Simulation summary

RbScC2S5O (space group P1) was studied in GGA-PBEsol, where its hole mass (harmonic mean over directions) equals 1.427 m_e, its shear modulus (Hill average) equals 7.33 GPa, its Young's modulus (Hill average) equals 19.79 GPa, its highest zone-centre vibration of the computed cell equals 1352 cm⁻¹, its Poisson's ratio (Hill average) equals 0.350 and its longitudinal speed of sound in a polycrystal equals 3.546 km/s.

Within HSE06 hybrid DFT, GaAlSSe2 (space group Cc) (-1.5% biaxial strain in the (001) plane) is found to have a lowest optical phonon at the zone centre (negative if imaginary) of 67.13 cm⁻¹.

SrCrF6 (space group R-3m) was studied in GGA-PBEsol (remark: without LO-TO splitting), where its top optical phonon equals 617 cm-1.

Within PET-OMat-S (machine-learned potential), Cd2 Pb4 S3 Se3 (space group #12) (+2.25% [010] uniaxial strain) (remark: without LO-TO splitting) is found to have a top optical phonon of 198 cm-1.

Hg1 S4 Se1 Zn4 (space group #44) was studied in PET-OMat-S (machine-learned potential), where its bulk modulus equals 61 GPa.

Within HISS, B1 Bi1 Ca1 O4 (space group #12) is found to have a calculated band gap of 5.37 eV.

Within GGA-PBEsol, Ag1 Li1 O4 Sr2 (space group #123) is found to have a calculated smallest direct gap of 0.807 eV.

Bi1 F1 O2 Pb1 (space group #11) (-0.75% [001] uniaxial strain) was studied in HSE06+BSE, where its refractive index at 589 nm with excitons equals 2.425.

vacancy-ordered double perovskite Rb2PdBr6 (space group Fm-3m) was studied in GGA-PBEsol, where its volume equals 30.5 Å³/atom. In experiments on it, the volume is 27.94 Å³/atom (diffraction).

Al1 Ga3 In1 Sb5 (space group #160) (+2% equibiaxial strain in (0001), other strain components zero) was studied in GGA-PBEsol, where its energy relative to the unstrained cell equals 8.563 meV/atom and its mean in-plane stress, positive in tension equals 2.184 GPa.

Within r2SCAN+SOC, SrCu5 (space group F-43m) is found to have a volume of 15.3 Å³/atom. Measurements on SrCu5 (P6/mmm) find a volume of 16.21 Å³/atom (diffraction).

Within OFR2, Li1 Na1 O4 Si1 Sr1 (space group #82) is found to have a hole mass (harmonic mean over directions) of 5.050 m_e and an energy of mixing from Li2SrSiO4 and Na2SrSiO4 in the I-42m structure of -13.82 meV/atom.

Ca1 N1 Ni1 (space group #131) was studied in PBEsol+DMFT, where its largest lasting moment of a d shell in the paramagnet equals 0.182 μB, its largest instantaneous moment of a d shell equals 1.029 μB and its mass enhancement of the quasiparticles equals 1.555.

Within PET-MAD-S 1.6 (machine-learned potential), w-BN (-2.4% [11-20] uniaxial strain) is found to have an energy relative to the unstrained cell of 9.989 meV/atom and a uniaxial stress, positive in tension of -23.30 GPa.

Within HSE06 hybrid DFT, C1 Ga1 W2 (space group #160) is found to have an energy of formation of 0.10 eV/atom.

Within r2SCAN meta-GGA, Al4 As1 Te3 (space group #139) is found to have a density of 5.059 g/cm³, a mean distance to the nearest neighbour of 2.751 Å, a lattice constant a of 5.679 Å, a lattice constant c of 11.51 Å and a mean distance from the Te site to its 6 nearest neighbours of 2.890 Å.

Ca1 Pt1 Si1 (space group #129) was studied in MACE-MPA-0 (machine-learned potential), where its lowest optical phonon at the zone centre (negative if imaginary) equals 71.42 cm⁻¹.

Cu2 S4 Si1 Sr1 (space group #121) was studied in HSE06 hybrid DFT, where its bulk modulus equals 59 GPa.

Au4 Mn1 (space group #12) was studied in r2SCAN meta-GGA (remark: not the ground state), where its volume equals 17.1 Å³/atom.

Within optPBE-vdW, C2 Ca1 N2 Se2 (space group #15) (+3.6% [010] uniaxial strain) is found to have a calculated smallest direct gap of 2.993 eV.

Within PET-OMAD-S (machine-learned potential), Al2 La1 Si1 Sn1 (space group #156) is found to have a volume of 23.6 Å³/atom.

Within r2SCAN+SOC, Zr3NbSi4 (space group Pm) is found to have a volume of 17.0 Å³/atom.

Pt1 S3 Se1 Sn1 (space group #8) was studied in rVV10 (remark: without LO-TO splitting), where its top optical phonon equals 305 cm-1.

Within HSE06 hybrid DFT, VPtGa (space group P-62m) is found to have a net moment of 0.71 μB/atom.

Tl2ZnF4 (space group I4/mmm) (on the lattice of K2ZnF4) was studied in HSE06 hybrid DFT, where its calculated band gap equals 4.56 eV.

Ba5Te3SSe (space group Cm) was studied in HSE06 hybrid DFT, where its density equals 4.909 g/cm³, its mean distance to the nearest neighbour equals 3.353 Å, its lattice constant a equals 16.08 Å, its lattice constant b equals 4.812 Å, its lattice constant c equals 11.85 Å and its β of the conventional cell equals 119.5 °.

Within HSE06 hybrid DFT, Au4 Bi3 Pb4 Sb1 (space group #215) is found to have a highest zone-centre vibration of the computed cell of 109.5 cm⁻¹ and an energy of mixing from AuPbSb and AuPbBi in the F-43m structure of -0.472 meV/atom.

Within HSE12s, Ag1 Si1 Y2 (space group #225) is found to have a calculated band gap of 0.00 eV.

Within v2-sregTM, BaSrPb2Sb2O (space group Imm2) is found to have a calculated band gap of 0.35 eV.

Within r2SCAN meta-GGA, Ag2 F6 Hg1 Mg1 (space group #148) is found to have a static permittivity of 16.1.

Cu2 Ga1 In1 S1 Se3 (space group #8) was studied in HSE06 hybrid DFT, where its volume equals 22.6 Å³/atom.

Be1 Cs1 I5 Mg1 (space group #1) was studied in WC, where its calculated smallest direct gap equals 3.629 eV.